First-principles data

When rhombohedral Bi8Mo7S12Se14 (R3, no. 146) is calculated with r²SCAN+rVV10, the volume is 25 Å³/atom. When tetragonal OTi2W (P4/nmm, no. 129) is calculated with r2SCAN, the largest atomic moment is 0.71 μB, the magnetisation is 0.00 T, the size of the spin polarisation at Fermi level is 0.00 % and the lead of parallel spins over the best other order is -39 meV per magnetic atom. We ran r2SCAN on monoclinic O30PdZn29 (Cm, no. 8) and found that its energy of formation is -1.6 eV/atom. We ran r²SCAN+rVV10 on orthorhombic yttrium sulfide (Pnma, no. 62) and found that its energy of formation is -2.4 eV/atom. In the lab, Y2S3 (P21/m) shows a formation enthalpy of -1180 kJ/mol (298 K). We ran r²SCAN+U+rVV10 on tetragonal Cu4O3 (I41/amd, no. 141) and found that its largest atomic moment is 0.64 μB, its magnetisation is 0.00 T and its lead of parallel spins over the best other order is -19 meV per magnetic atom. In experiments on it, the ordered moment is 0.46 μB (single crystal, for Cu, single-crystal neutron diffraction). We ran PBEsol on CaPt2Sn3 (Pn-3m) and found that its volume is 23 Å³/atom. We ran r2SCAN on monoclinic Al12Ba6O25 (C2, no. 5) and found that its energy of formation is -3.2 eV/atom. When monoclinic ClKS15Zn15 (Pm, no. 6) is calculated with r²SCANh, the volume is 21 Å³/atom. When rhombohedral Ca4Ge2S3 (R-3m, no. 166) is calculated with r²SCAN+rVV10, the volume is 23 Å³/atom. We ran r2SCAN on Mg2Au3TaO6 (C2/m) and found that its bulk modulus is 139 GPa. When rhombohedral Al4Co5Si6 (R-3m, no. 166) is calculated with r2SCAN, the volume is 13 Å³/atom. When tetragonal Al25N27Y2 (I-4m2, no. 119) is calculated with r2SCAN, the net moment is 0.0 μB/atom.